Calculated properties

[DFT-r2SCAN] HfTiN (C2/m), neutral hafnium self-interstitial, 36-atom supercell: largest atomic shift in the host crystal = 0.271 Å
[HISS] delafossite CuGaO2, gallium-site niobium, 14.3% Nb-doped: calculated largest energy gap near the Fermi level = 1.779 eV, calculated highest occupied to lowest unoccupied eigenvalue gap = 1.511 eV; vs observed: undoped CuGaO2 (R-3m): band gap 2.55 eV (powder, optical absorption)
[DFT-PBEsol] TiIr8 (I4/mmm), (110) surface, 11.5 Å thick: E_vac − EF = 5.37 eV
[DFT-HSE06] Cs2MoOF5 (I4mm), (100) surface, 9.7 Å thick: VBM depth below vacuum = 5.86 eV
[DFT-PBEsol] Sr5LuO12 (P1), middle impurity pair (remark: doubtful: the cells may differ in a second way, such as a distortion that only some of them made, so their differences needn't come from the stated change): pair binding energy (negative = bound) = -1.261 eV
[DFT (LDA)] NaSnF2Cl (P21/m), neutral Cl vacancy, 30-atom cell: net magnetic moment of the simulation cell (spin only) = 1.002 μB, highest spin moment of any atom = 0.289 μB
[PET-OMAD-S (machine-learned potential)] Pd6CuZn2 (Fmmm), (100) surface, 8.0 Å thick: γ_surf = 1.68 J m-2
[r2SCAN+rVV10] IrNiCu2 (P4mm), (110) surface, 7.4 Å thick: electronic DOS in a window of about ±0.2 eV centered on the Fermi energy = 0.965 states/eV per atom
[SevenNet-0 (machine-learned potential)] NaHfZr2O6 (Cm): cell volume per atom = 13.3 A^3/atom
[DFT-PBEsol] CoGaSn (F-43m), gallium-site lead, 1-in-8 replacement: electronic DOS in a window of about ±0.4 eV centered on the Fermi energy = 0.714 states/eV per atom
[DFT-r2SCAN] K4AuCuP2 (C2/m): formation energy per atom = -0.52 eV per atom
[DFT-PBEsol] ZrPdSi (Pnma), zirconium-site vanadium, 1-in-8 replacement (remark: doubtful: the moment doesn't fit the electron count, so bands are partly filled on this k-mesh): net magnetic moment of the simulation cell (spin only) = 0.727 μB, highest spin moment of any atom = 0.757 μB
[SevenNet-0 (machine-learned potential)] NaLiInGaS4 (I-4): second-order elastic constant C44 = 19.70 GPa, highest Γ-point phonon frequency of the simulation cell = 302.1 1/cm, isotropic Poisson ratio (VRH) = 0.332, polycrystalline longitudinal sound velocity = 4.209 km s⁻¹, transverse elastic wave velocity in the polycrystal = 2.110 km s⁻¹, elastic Debye temperature θD = 244.0 K
[DFT-r2SCAN] Hf4CN3 (P-3m1), (10-10) surface, 5.5 Å thick: γ_surf = 2.41 J m-2
[DFT-PBEsol] CoGe2, slab model of the (100) surface, slab thickness of about 7 Å: lattice parameter a = 3.333 Å, cell length b = 7.012 Å, average nearest-neighbour interatomic distance = 2.392 Å, vertical distance between the top and bottom atoms = 5.451 Å
[DFT-HSE06] SrAu6Si (R-3m), (10-10) surface, 7.7 Å thick: calculated E_gap = 0.00 eV
[DFT-HSE06] Pd4Ag (Immm), (010) surface, 7.8 Å thick (remark: doubtful: it includes the strain energy of another functional's geometry): γ_surf = 1.36 J m-2
[optPBE-vdW] Ti4NiCu (P4/mmm): cell volume per atom = 15.1 A^3/atom
[TM] Ca3MgMo4O16 (C2) (remark: doubtful): hole effective mass (harmonic mean over directions) = 3.519 mₑ
[MACE-MPA-0 (machine-learned potential)] V2WSi5Ge (C2): shear modulus (VRH average) = 155.8 GPa, polycrystalline Young's modulus (Hill) = 381.2 GPa, highest Γ-point phonon frequency of the simulation cell = 418.7 1/cm, alloy formation enthalpy from the C222 parent compounds V2WSi6 and V2WGe6 = 21.32 meV atom⁻¹, isotropic Poisson ratio (VRH) = 0.224, polycrystalline longitudinal sound velocity = 7.920 km s⁻¹
[r2SCAN+rVV10] ZnAl2O4 spinel (Fd-3m), Mo substituting for Al, 1 in 8: substitutional energy = 4.92 eV
[DFT-HSE06] Zr2VAl3 (R-3m), neutral zirconium vacancy, 24-atom supercell: electronic DOS in a window of about ±0.4 eV centered on the Fermi energy = 0.436 states/eV per atom, degree of spin polarisation around EF = 4.74 %, net magnetic moment of the simulation cell (spin only) = 6.02 μB, highest spin moment of any atom = 1.907 μB
[DFT-HSE06] Nb10Ga3Sn3 (P1), neutral niobium vacancy (site 5 of 6), 32-atom supercell: electronic DOS in a window of about ±0.4 eV centered on the Fermi energy = 0.453 states/eV per atom
[DFT-PBEsol] RbNa2As (Pmmn): ρ = 2.748 g cm⁻³, average nearest-neighbour interatomic distance = 3.158 Å, lattice parameter a = 5.064 Å, cell length b = 6.728 Å, cell length c = 7.320 Å, As–neighbour distance averaged over the 6 closest atoms = 3.020 Å